DFT results

Tl2GeBr6 (space group P-3m1, #164) was studied in HSE06 hybrid DFT, where its computed band gap Eg equals 1.5 eV.

Within r2SCANh, KCuThC3N6 (space group P6_3, #173) is found to have a ΔEf of -0.5 eV atom⁻¹.

Within DFT (PBE), PaCsI6 (space group I4_1, #80) is found to have a density of 3.01 g cm⁻³, a decomposition energy ΔEd (compound minus competing phases) of -35 meV/atom and a cohesive energy of the solid of 3.08 eV atom⁻¹.

Within r2SCAN meta-GGA, Mn5O6 (space group C2/m, #12) is found to have a maximum local magnetic moment of 4.13 μ_B, a volume magnetization μ0M of 0.47 T and a min(E_non-FM) − EFM of -88 meV per magnetic atom.

FeLiNaO3 (space group C2/c, #15) was studied in r2SCAN+U, where its magnetic moment equals 0.0 Bohr magnetons per atom.

LiPt2O6H3 (space group Cm, #8) was studied in r2SCAN+D4, where its density equals 7.50 g cm⁻³.

TaInS3I (space group Pca2_1, #29) was studied in r2SCAN+rVV10 (remark: the magnetic order is undecided), where its magnetic moment equals 0.1 Bohr magnetons per atom.

Within DFT (PBE), ThSmAs2S2 (space group P4mm, #99) is found to have a density of 7.42 g cm⁻³, a decomposition energy ΔEd (compound minus competing phases) of -23 meV/atom and a total density of states (TDOS) at EF of 0.24 per eV per atom.

Within r2SCANh, InAl3P4 (space group P21) is found to have a magnetic moment of 0.0 Bohr magnetons per atom.

Within r2SCAN+rVV10, KGdGeS4 (space group P21) (remark: the magnetic order is undecided) is found to have a magnetic moment of 0.0 Bohr magnetons per atom.

In experiments on TiMgLa2O6 (P21/c), the volume is 12.10 Å³/atom (diffraction). TiMgLa2O6 (space group I4/m, #87) was studied in HSE06 hybrid DFT, where its atomic volume equals 12 Å^3/atom.

AgSrNaC4 (space group Cmcm, #63) was studied in r2SCAN meta-GGA, where its density equals 3.18 g cm⁻³, its decomposition energy ΔEd (compound minus competing phases) equals 282 meV/atom and its cohesive energy of the solid equals 4.99 eV atom⁻¹.

Within r2SCAN meta-GGA, OsCrCa2O6 (space group P2_1/c, #14) is found to have a magnetic moment of 0.0 Bohr magnetons per atom.

Within r2SCAN meta-GGA, Mn2CaAs2 (space group I4/mmm, #139) is found to have a density of 4.87 g cm⁻³ and a cohesive energy of the solid of 3.69 eV atom⁻¹.

Within r2SCAN+rVV10, Na3K2Te3 (space group I4/m, #87) is found to have a ΔEf of -1.1 eV atom⁻¹.

TaKS3 (space group Pnma, #62) was studied in r2SCAN meta-GGA, where its density equals 3.77 g cm⁻³ and its cohesive energy of the solid equals 4.85 eV atom⁻¹.

Within r2SCAN+U, MnS2O7 (space group C2, #5) is found to have a maximum local magnetic moment of 4.30 μ_B, a volume magnetization μ0M of 0.00 T and a min(E_non-FM) − EFM of -3 meV per magnetic atom.

Within r2SCAN meta-GGA, Mn3Au11 (space group C2/m) is found to have a magnetic moment of 0.0 Bohr magnetons per atom.

TlCuS (space group Pnma) was studied in r2SCAN+rVV10, where its modulus of rigidity (G) equals 21 GPa and its Young's modulus (Y) equals 55 GPa.

WFeBa2O6 (space group Fm-3m, #225) (double counting: following, kelvin: 600) was studied in PBEsol+DMFT at 600 K, paramagnetic, where its DMFT bandgap Eg in the PM phase equals 1.2 eV, its largest persistent on-site moment along one axis in the paramagnetic DMFT solution equals 3.8 μ_B and its largest equal-time local moment along one axis in DMFT equals 3.86 μ_B.

CsBr2 (space group I4/mmm, #139) was studied in G0W0 with the Bethe-Salpeter equation (from r2SCAN), where its computed optical bandgap at the G0W0/BSE level equals 2.65 eV, its lowest G₀W₀-BSE excitation energy at Q = 0 equals 2.70 eV and its computed exciton binding energy Eb accounted for in the optical band gap equals 1.14 eV.

Within r2SCAN meta-GGA, BiRhSc (space group P-62m, #189) is found to have a ΔEf of -0.7 eV atom⁻¹.

Within HSE06 hybrid DFT, LiBeAlO3 (space group P63mc) is found to have a computed minimum direct band gap of 8.85 eV.

Within r2SCAN+rVV10, VMnCuO4 (space group Cmcm, #63) is found to have a density of 4.92 g cm⁻³, a decomposition energy ΔEd (compound minus competing phases) of 39 meV/atom and a cohesive energy of the solid of 5.43 eV atom⁻¹.